At the DFT (PBEsol) level, Te substituting for Br in LiCrPBr [P3m1] (1 in 9) shows an energy of substitution of 1.4 eV.

At the DFT (PBEsol) level, Ca6MnN5 [P63/mcm] shows a cell length a of 6.155 Å and a cell length c of 12.20 Å. Experimentally, it has a = 6.227, c = 12.312 Å (powder X-ray diffraction).

According to r2SCAN meta-GGA, a substitutional Cs impurity at the Ba site (site 2 of 3) in Ba$_{3}$Si$_{4}$ [P4$_{2}$/mnm] (substitution level 1/12) has an energy of substitution of 2.1 eV.

At the DFT (PBEsol) level, the (010) surface of Si2N2O [Cmc21] (11.1 Å film) (remark: doubtful: it includes the strain energy of another functional's geometry) shows an E$_{surf}$ of 2.1 J m⁻².

At the DFT (PBE) level, YbTlSSe [R3m] shows a cell volume per atom of 26 Å³ per atom.

According to PBE+D3(BJ), neutral interstitial Si in Ge$_{5}$SiN$_{8}$ [I$\bar{4}$] (cell size N$_{atoms}$ = 28) has a calculated largest E$_{g}$ near the Fermi energy of 1.091 eV and a calculated energy gap between occupied and unoccupied states of 1.091 eV.

According to MACE-MPA-0 (machine-learned potential), WGeSi [Cm] has a lowest zone-centre optic mode frequency (negative when imaginary) of 116.2 cm⁻¹.

According to DFT (PBEsol), a neutral Si-site vacancy (site 2 of 5) in Si$_{5}$C$_{3}$ [Pm] (cell size N$_{atoms}$ = 32) has a maximum atomic displacement in the host lattice of 0.494 Å.

At the PBE+D3(BJ) level, BiSbSe2Te [R-3m] shows a formation energy of -0.3 eV per atom.

At the DFT (PBEsol) level, the (11$\bar{2}$0) wurtzite magnesium telluride surface (11.4-Å-thick slab) shows a mean nearest-neighbour distance of 2.748 Å, an extent of the slab's atomic coordinates along the surface normal of 9.486 Å and a shortest interatomic contact of 2.711 Å.

According to DFT-LDA, the (010) AgAlSSe surface [Cc] (12.2-Å-thick slab) has a VBM depth below vacuum of 6.0 eV.

According to r2SCAN meta-GGA, a neutral Sb-site vacancy in Pd$_{2}$SbHg [Fm$\bar{3}$m] (32-atom supercell, referenced to the pure elements) (remark: doubtful: it includes the strain energy of another functional's geometry) has a defect formation enthalpy ΔH$_{f}$ of 0.2 eV.

At the DFT (PBE) level, Si$_{5}$C$_{7}$ [P1] shows a longitudinal wave velocity of the polycrystalline aggregate of 10.91 km s⁻¹, a polycrystalline shear wave velocity of 6.830 km s⁻¹ and a Debye temperature (elastic) of 1063 K.

At the DFT (PBE) level, the (110) L10 FeNi surface (8.7-Å-thick slab) shows a D(E) averaged from about 0.2 eV below to about 0.2 eV above E$_{F}$ of 0.849 states/eV per atom, a degree of spin polarisation around E$_{F}$ of -62.08 % and a largest atomic spin magnetic moment of 2.942 μB.

At the vdW-DF2 level, the (100) matlockite-type SrFCl surface [P4/nmm] (4.2-Å-thick slab) (remark: doubtful: it includes the strain energy of another functional's geometry) shows an E$_{surf}$ of 0.4 J m⁻².

At the PBE+D3(BJ) level, an atomically thin sheet of PAsO$_{4}$ [Pnma] (2-layer-thick film) shows a VBM depth below vacuum of 8.7 eV.

At the DFT (PBEsol) level, the (010) surface of InAlBi2 [Amm2] (12.1 Å film) shows an E$_{vac}$ − E$_{F}$ of 4.2 eV.

At the optB86b-vdW level, an atomically thin sheet of 1T-hafnium disulphide (1-layer slab) shows a VBM depth below vacuum of 6.5 eV.

At the DFT (PBE) level, a substitutional Br impurity at the Te site (next to 1 Al and 2 In) in a sheet of In$_{2}$Al$_{2}$Se$_{3}$Te$_{3}$ (substitution level 1/6) shows a calculated energy gap between occupied and unoccupied states of 0.000 eV.

According to DFT (PBE), the (001) orthorhombic dinickel germanide surface (3.6-Å-thick slab) has an E$_{surf}$ of 1.5 J m⁻².

According to r2SCAN+rVV10, an atomically thin sheet of ZrS$_{2}$ (zirconium(IV) sulfide) [P6$_{3}$mc] (2-layer-thick film) has a VBM depth below vacuum of 6.7 eV. When ZrS2 (P-3m1) is measured, the ionisation energy is 6.9 eV (single crystal, (001) face, photoemission threshold).

According to DFT (PBE), a neutral Zr-site vacancy in HfZrN$_{2}$ [P4/nmm] (32-atom supercell, referenced to the pure elements) (remark: doubtful: it includes the strain energy of another functional's geometry) has a defect formation enthalpy ΔH$_{f}$ of 2.4 eV.

According to RPBE, hexagonal close-packed platinum has a D(E) averaged from about 0.2 eV below to about 0.2 eV above E$_{F}$ of 1.971 states/eV per atom and an average electron speed at the Fermi level of 3.595 10⁵ m/s.

According to DFT (PBE), SnPtS2Se2 [Imm2] has an incompressibility of 38 GPa.